La2TaSbO8 [Cm], +2% biaxial strain in the (010) plane by DFT (PBEsol) → length of lattice vector a 14.93 Å, cell parameter along the b axis 3.920 Å, c-axis lattice parameter 5.706 Å, density 7.045 g/cm3, average nearest-neighbor distance 2.039 Å, minimum first-shell coordination distance d_min of O 1.905 Å
orthorhombic ordered In₀.₅Ga₀.₅As [Pmn2₁, #31] by DFT (r2SCAN) → length of lattice vector a 4.154 Å, cell parameter along the b axis 8.347 Å, c-axis lattice parameter 5.881 Å, density 5.447 g/cm3, average nearest-neighbor distance 2.495 Å
trigonal Hf₂WSiC₄ [P3m1, #156], P = 2 GPa by DFT (r2SCAN) → length of lattice vector a 3.364 Å, c-axis lattice parameter 11.07 Å, density 9.441 g/cm3, average nearest-neighbor distance 1.996 Å, minimum first-shell coordination distance d_min of Si 1.898 Å, first-shell Si bond distance (max.) 2.005 Å
trigonal Ag₇In₃ [P3m1, #156], under uniaxial strain of -1.6% in the [0001] direction by DFT (PBE) (remark: doubtful: the k-mesh, or the interpolation on it, may be too coarse) → length of lattice vector a 3.071 Å, c-axis lattice parameter 24.74 Å, density 9.038 g/cm3, average nearest-neighbor distance 2.949 Å, minimum first-shell coordination distance d_min of In 3.016 Å, first-shell In bond distance (max.) 3.701 Å
MgSO4 [Cmcm], -1.5% uniaxial strain along [010] by DFT (r2SCAN) → length of lattice vector a 5.186 Å, cell parameter along the b axis 7.757 Å, c-axis lattice parameter 6.445 Å, density 3.084 g/cm3, average nearest-neighbor distance 1.555 Å, minimum first-shell coordination distance d_min of Mg 1.992 Å [expt.: MgSO4 (Cmcm): a = 5.169, b = 7.868, c = 6.467 Å (4 K, diffraction, on the paper's own axes); unstrained MgSO4 (orthorhombic, Cmcm): density 2.96 g/cm³]
trigonal Zr₂InS₃ [P3̄m1, #164], P = 1.5 GPa by DFT (PBE) → length of lattice vector a 3.655 Å, c-axis lattice parameter 11.07 Å, density 5.101 g/cm3, average nearest-neighbor distance 2.699 Å, minimum first-shell coordination distance d_min of In 3.320 Å, first-shell In bond distance (max.) 3.655 Å
rhombohedral Ag₄AsF [R3̄m, #166], P = 10 GPa by DFT (PBEsol) → length of lattice vector a 4.616 Å, c-axis lattice parameter 14.90 Å, density 9.515 g/cm3, average nearest-neighbor distance 2.401 Å, minimum first-shell coordination distance d_min of As 2.559 Å, first-shell As bond distance (max.) 2.676 Å
TiPt3Al8 [C222] by DFT (PBEsol) → length of lattice vector a 5.268 Å, cell parameter along the b axis 8.752 Å, c-axis lattice parameter 8.577 Å, density 7.129 g/cm3, average nearest-neighbor distance 2.619 Å
Ni5Hg2GaC2 [P4/mbm] by DFT (PBE) → length of lattice vector a 9.450 Å, c-axis lattice parameter 2.746 Å
TiCu [P-6m2] by DFT (PBE) → length of lattice vector a 2.704 Å, c-axis lattice parameter 4.557 Å, density 6.410 g/cm3, average nearest-neighbor distance 2.704 Å [expt.: TiCu (amorphous): density 6.25 g/cm³]
orthorhombic Ge₂BiSb₃Se₈ [C222, #21] by DFT (PBEsol) → length of lattice vector a 8.028 Å, cell parameter along the b axis 11.22 Å, c-axis lattice parameter 8.007 Å, density 6.224 g/cm3, average nearest-neighbor distance 2.781 Å
trigonal Cu₂ZrP₂ [P3̄m1, #164], under uniaxial strain of -1.2% in the [0001] direction by DFT (PBEsol) → length of lattice vector a 3.784 Å, c-axis lattice parameter 6.011 Å, density 6.243 g/cm3, average nearest-neighbor distance 2.349 Å, minimum first-shell coordination distance d_min of Cu 2.270 Å, first-shell Cu bond distance (max.) 2.353 Å
monoclinic Sn₂Ge₂SSe₃ [Pm, #6], P = 1.5 GPa by r²SCAN+rVV10 → length of lattice vector a 4.448 Å, cell parameter along the b axis 3.902 Å, c-axis lattice parameter 10.98 Å, density 5.680 g/cm3, average nearest-neighbor distance 2.575 Å, minimum first-shell coordination distance d_min of Sn 2.594 Å
tetragonal VNi₁₅Si₄ [P4/mmm, #123] by DFT (PBE) → length of lattice vector a 3.509 Å, c-axis lattice parameter 17.52 Å
rhombohedral GST-124 [R3̄m, #166] by DFT (PBEsol) → length of lattice vector a 4.247 Å, c-axis lattice parameter 38.83 Å, density 6.790 g/cm3, average nearest-neighbor distance 2.982 Å, minimum first-shell coordination distance d_min of Sb 3.018 Å, first-shell Sb bond distance (max.) 3.135 Å [expt.: a = 4.25, c = 41 Å (selected-area electron diffraction), density 6.467 g/cm³ (stable, layered, calculated from lattice parameters)]
InGaAlSb3 [P3m1], +0.5% biaxial strain in the (0001) plane by DFT (PBE) → length of lattice vector a 4.525 Å, c-axis lattice parameter 10.99 Å, density 4.915 g/cm3, average nearest-neighbor distance 2.723 Å, minimum first-shell coordination distance d_min of Al 2.701 Å, first-shell Al bond distance (max.) 2.743 Å
tetragonal sodium lanthanum titanate [P4/mmm, #123], -1% (110) biaxial strain by DFT (r2SCAN) → length of lattice vector a 3.862 Å, c-axis lattice parameter 7.748 Å, density 5.083 g/cm3, average nearest-neighbor distance 2.072 Å, minimum first-shell coordination distance d_min of Na 2.707 Å, first-shell Na bond distance (max.) 2.824 Å
hexagonal FeWN₂ [P6̄m2, #187] by DFT (PBEsol) → length of lattice vector a 2.841 Å, c-axis lattice parameter 10.64 Å, density 11.95 g/cm3, average nearest-neighbor distance 2.110 Å
rhombohedral In₃GaSe₂S₂ [R3m, #160] by PBE+D3(BJ) → length of lattice vector a 3.888 Å, c-axis lattice parameter 48.52 Å, density 4.989 g/cm3, average nearest-neighbor distance 2.554 Å, minimum first-shell coordination distance d_min of In 2.537 Å, first-shell In bond distance (max.) 2.790 Å
open-framework elemental silicon (Si24) [Cmcm, #63] by DFT (PBE) → length of lattice vector a 3.854 Å, cell parameter along the b axis 10.75 Å, c-axis lattice parameter 12.75 Å, density 2.119 g/cm3, average nearest-neighbor distance 2.354 Å, minimum first-shell coordination distance d_min of Si 2.349 Å [expt.: a = 3.815, b = 10.684, c = 12.628 Å (single crystal, 100 K, single-crystal X-ray diffraction, on the paper's own axes), density 2.163 g/cm³ (Si24)]
tetragonal CaCdO₂ [P4/mmm, #123], +1.2% (001) biaxial strain by DFT (PBE) → length of lattice vector a 3.439 Å, c-axis lattice parameter 4.752 Å, density 5.451 g/cm3, average nearest-neighbor distance 2.376 Å, minimum first-shell coordination distance d_min of O 2.376 Å, first-shell O bond distance (max.) 2.432 Å
hexagonal ordered In₀.₅Ga₀.₅Se [P6̄m2, #187] by PBE+D3(BJ) → length of lattice vector a 3.900 Å, c-axis lattice parameter 16.23 Å, density 5.320 g/cm3, average nearest-neighbor distance 2.557 Å
calcite-type iron(II) carbonate by DFT (PBEsol) → length of lattice vector a 4.674 Å, c-axis lattice parameter 14.89 Å, density 4.098 g/cm3, average nearest-neighbor distance 1.455 Å, minimum first-shell coordination distance d_min of C 1.292 Å, first-shell C bond distance (max.) 1.292 Å [expt.: a = 4.72, c = 15.46 Å (siderite), density 3.96 g/cm³ (calcite type)]
Ga5PAs4 [I-4m2] by DFT (PBE) → length of lattice vector a 4.033 Å, c-axis lattice parameter 28.43 Å, density 4.877 g/cm3, average nearest-neighbor distance 2.461 Å